L12 Fe3Pt (#221) by r²SCAN => net moment 2.34 μB/atom; vs experimental value: saturation moment per atom 2.15 μB
Ho6CoBi2 (P-62m) by r2SCAN+rVV10 => net moment without 4f moments 3.19 μB per formula unit, magnetisation without 4f moments 0.15 T, spin polarisation at Fermi level percent without 4f moments 25
Ca2NbNi3As4 (P-4m2) by r²SCAN => reflectance (450 nm) 39 %, reflectance (550 nm) 45 %, reflectance (633 nm) 45 %, reflectance (650 nm) 45 %
orthorhombic Ni6 Rh1 V1 (#38) by r²SCAN => electrons per atom (filled shells, V 3d) 3.9, band centre from the Fermi level (filled shells, V 3d) -2.76 eV, electrons per atom (filled shells, Ni 3d) 8.8, band centre from the Fermi level (filled shells, Ni 3d) -2.21 eV, electrons per atom (filled shells, Rh 4d) 8.3, band centre from the Fermi level (filled shells, Rh 4d) -3.58 eV
tetragonal Ni1 Pt2 Rh1 (#123) by r²SCAN => electrons per atom (filled shells, Ni 3d) 8.7, band centre from the Fermi level (filled shells, Ni 3d) -2.06 eV, electrons per atom (filled shells, Rh 4d) 8.2, band centre from the Fermi level (filled shells, Rh 4d) -2.71 eV, electrons per atom (filled shells, Pt 5d) 8.9, band centre from the Fermi level (filled shells, Pt 5d) -3.67 eV
monoclinic Ag1 Cr1 S4 Zr1 (#10) by r²SCAN => energy of formation -1.17 eV/atom
monoclinic P1 Rh4 Sn3 (#6) by r²SCAN => bulk modulus 137 GPa
triclinic C10H16ClN2S4Sb (#2) by r2SCAN+rVV10 => mean Bader basin volume (N) 10.8 Å³, mean Bader basin volume (H) 6.4 Å³, mean Bader basin volume (Sb) 23.4 Å³, mean Bader basin volume (C) 8.4 Å³, mean Bader basin volume (S) 28.0 Å³, mean Bader basin volume (Cl) 33.1 Å³
SrY2MnN4 (Cmcm) by r²SCAN => electrons per atom (filled shells, Y 4d) 1.5, band centre from the Fermi level (filled shells, Y 4d) -3.18 eV, electrons per atom (filled shells, Mn 3d) 5.1, band centre from the Fermi level (filled shells, Mn 3d) -4.06 eV, electrons per atom (filled shells, N 2p) 4.2, band centre from the Fermi level (filled shells, N 2p) -3.41 eV
cubic Cd2 H6 Os1 (#225) by r2SCAN shifted to the HSE06 gap => refractive index at long wavelengths 2.45, electronic permittivity 6.01, refractive index at 589 nm 2.55, Abbe number 20, onset of direct absorption at 1 per μm 4.08 eV, calculated onset above band gap 0.41 eV
orthorhombic K3 Re1 S4 (#36) by HSE06 => calculated least direct gap 1.82 eV
hexagonal GdPdAl by r²SCAN => volume 20.2 Å³/atom
rhombohedral Ba4 O6 Zr1 (#167) by r²SCAN => field gradient Vzz (Zr) -0.172 ×10²¹ V/m², field gradient's asymmetry (Zr) 0.00, quadrupole coupling size (Zr) 0.731 MHz, highest NQR line (Zr) 0.219 MHz, field gradient Vzz (O) 1.06 ×10²¹ V/m², field gradient's asymmetry (O) 0.79
triclinic At4 O12 Pb1 (#2) by r²SCAN => energy above hull 72 meV/atom, density 7.63 g/cm³, formation energy with spin-orbit coupling -0.258 eV/atom
rhombohedral Ac3 Ce1 Cs4 Se8 (#166) by r2SCAN+rVV10 => mean Bader charge (Cs) 0.78 e, mean Bader charge (Ce) 1.84 e, mean Bader charge (Ac) 2.00 e, mean Bader charge (Se) -1.37 e
trigonal Ag1 Cd2 F9 Rb3 (#164) by r²SCAN => states at the Fermi level 0.18 per eV per atom
hexagonal C2 Ga1 Ti4 Zn1 (#187) by r²SCAN => interband ε2 (3 eV) 13, interband ε2 (5 eV) 11
tetragonal Ni1 Sb2 Y1 (#129) by r²SCAN => interband ε2 (3 eV) 10, interband ε2 (5 eV) 8.4
monoclinic H1 Mo1 S1 (#11) by r2SCAN+rVV10 => absorption of a small sphere in water (400 to 700 nm) 8.3 μm²/μm³, absorption of a small sphere in water (700 to 1350 nm) 6.3 μm²/μm³
hexagonal Co12 Nb2 P7 (#174) by r²SCAN => nearest neighbours (Co–P) 2.12 Å, nearest neighbours (Nb–P) 2.72 Å
monoclinic Er1 K2 Pr1 Se4 (#10) by r2SCAN+rVV10 => distance to the next valence band 0.00 eV
monoclinic O2 Si1 (#15) by r²SCAN => volume 17.9 Å³/atom; vs experimental value: volume 17.22 Å³/atom (diffraction)
triclinic CaS2O3·6H2O (#2) by r2SCAN+rVV10 => volume 9.1 Å³/atom; vs experimental value: volume 9.61 Å³/atom (293 K, diffraction)
tetragonal Fe3 Pt12 W1 (#123) by r²SCAN => field gradient Vzz (W) 3.33 ×10²¹ V/m², field gradient's asymmetry (W) 0.16